Calculations on Ni2CuGa (P4/mmm) (on the lattice of Pt2CuGa) with PBEsol yield a lowest zone-center optical phonon frequency (negative if imaginary) of 92.64 cm-1. With PBEsol, we obtain for Ni2PdO4 (nickel palladium oxide) (Cmmm, #65) (remark: not the ground state; doubtful: two programs disagree under PBEsol) an E_f of -0.5 eV per atom. With MACE-MPA-0+D3(BJ) (machine-learned potential), we obtain for SnWMoS6 (tin tungsten molybdenum sulfide) (Cm, #8) (-1% uniaxial deformation along [010]) a lowest zone-center optical phonon frequency (negative if imaginary) of 43.15 cm-1. Calculations on Ba2CuZn (R3m) (at 1.5 GPa) with r²SCAN+D3(BJ) yield a cell volume per atom of 34 Å³/atom. Calculations on ordered Mg0.5Zn1.5Ni (P6/mmm, #191) with PBEsol+DMFT yield a largest screened d-shell local moment in the paramagnetic phase of 0.038 μ_B, a largest instantaneous d-electron local moment of 0.888 μ_B and a quasiparticle mass renormalisation of 1.160. With PBEsol, we obtain for BaPdO3 (barium palladium oxide) (C2/m, #12) a transverse sound velocity vt of the polycrystalline aggregate of 2.155 km/s and an elastic Debye temperature θD of 294.5 K. Calculations on intermetallic Ti4In3 (P6/mmm, #191) with SCAN yield a N(E) within ~0.2 eV of EF of 0.483 states/eV per atom. Calculations on Ga5InBSb7 (R3m, #160) with PET-OMat-S+D3(BJ) (machine-learned potential) yield a C44 of 23.27 GPa, a Voigt-Reuss-Hill Poisson ratio ν_VRH of 0.280, a HV (empirical estimate) of 4.008 GPa, an aggregate compressional wave velocity VP of 3.934 km/s, a transverse sound velocity vt of the polycrystalline aggregate of 2.174 km/s and an elastic Debye temperature θD of 237.4 K. With PBEsol+DMFT, we obtain for molybdenum (Im-3m, #229) (-0.5% uniaxial deformation along [110]) a largest screened d-shell local moment in the paramagnetic phase of 0.061 μ_B, a largest instantaneous d-electron local moment of 1.746 μ_B and a quasiparticle mass renormalisation of 1.102. Calculations on intermetallic ErAu5 (F-43m, #216) with PBEsol+SOC yield a magnetic moment of 0.4 Bohr magnetons per atom. With HSE06+BSE, we obtain for anatase-type TaNO (-4.5% biaxial strain parallel to (001), zero out-of-plane strain) a refractive index at λ = 589 nm from the Bethe–Salpeter equation of 2.759. Calculations on GaBiO4 (Cmmm) (+6.75% shear strain between [100] and [001]) with HSE06 yield a calculated energy band gap of 1.1 eV. Calculations on Ca2Ba2As2O (I4/mmm, #139) with PBEsol yield a cell volume per atom of 26 Å³/atom. Calculations on ordered Pd2Ge0.5Si0.5 (P4/mmm, #123) with HSE06 (remark: without LO-TO splitting) yield a highest optical phonon frequency at Γ of 360 cm-1. With HSE06, we obtain for ordered Cs0.2Rb0.8I (Immm, #71) an E_f of -1.7 eV per atom. With AM05, we obtain for YRh2PtB (P4/mmm) a N(E) within ~0.2 eV of EF of 0.056 states/eV per atom. With r²SCAN, we obtain for ordered Sn0.8Ge0.2Te (R-3m, #166) a VRH shear modulus G of 32.95 GPa, a Young's modulus (Voigt–Reuss–Hill average) of 79.63 GPa, a C11 of 86.87 GPa, a C12 of 17.12 GPa, a C13 of 32.08 GPa and a C33 of 72.95 GPa. Calculations on In4NP3 (Amm2, #38) with r²SCAN yield a cell volume per atom of 23 Å³/atom. Measurements on unstrained RuB2 (Pmmn) find a volume of 8.97 Å³/atom (diffraction). With HISS, we obtain for ruthenium diboride (Pmmn, #59) ((100) biaxial strain, ε = +0.5%) a cell volume per atom of 9 Å³/atom. Experiment gives RbLuS2 (R-3m) a band gap of 4.0 eV (doped, band edge in photoluminescence excitation). With LDA, we obtain for RbLuS2 (rubidium lutetium sulfide) (P6_3/mmc, #194) a calculated energy band gap of 1.9 eV. With r²SCAN, we obtain for Zr2HfSiO8 (I-42m, #121) (remark: without LO-TO splitting) a highest optical phonon frequency at Γ of 850 cm-1. With PET-MAD-S 1.6 (machine-learned potential), we obtain for intermetallic ScPt2Ga (I4/mmm, #139) a compression modulus of 149 GPa. Calculations on Zn3Cd2In2S8 (F222) (-3.6% biaxial strain in the (001) plane, other dimensions held) with HSEsol yield a calculated energy band gap of 2.5 eV. Calculations on NbIrGe (niobium iridium germanide) (P-6m2, #187) with r²SCAN yield an E_f of -0.6 eV per atom. Calculations on intermetallic RhPdCuAl (F-43m, #216) (under an applied pressure of 12 GPa) with LDA (VWN) yield a N(E) within ~0.2 eV of EF of 0.267 states/eV per atom and a Fermi-surface average of vF of 6.448 10⁵ m/s. With r²SCAN, we obtain for RbNaSe (rubidium sodium selenide) (P4/nmm, #129) an ε(0) of 8. With PBEsol+U, we obtain for aluminium orthovanadate (F-43m, #216) a cell volume per atom of 21 Å³/atom. Calculations on copper sesquioxide (Fdd2, #43) with PBEsol0 yield a calculated lowest direct band-gap energy E_dir of 2.416 eV. Calculations on tetragonal zircon bismuth vanadium tetraoxide with PBEsol yield a calculated energy band gap of 2.5 eV. With r²SCAN+D3(BJ), we obtain for CoAsO4 (C2/m, #12) a cell volume per atom of 10 Å³/atom. Calculations on GaInSSe (P3m1, #156) ((0001) biaxial strain, ε = +1.5%) with r²SCAN+D3(BJ) yield an elastic strain energy of 3.508 meV/atom and an average in-plane normal stress (+ tensile, − compressive) of 1.482 GPa. Calculations on LuIrF6 (R-3) with PET-OMat-S (machine-learned potential) yield a C44 of 25.49 GPa, a Voigt-Reuss-Hill Poisson ratio ν_VRH of 0.157, an aggregate compressional wave velocity VP of 2.618 km/s, a transverse sound velocity vt of the polycrystalline aggregate of 1.670 km/s and an elastic Debye temperature θD of 215.7 K.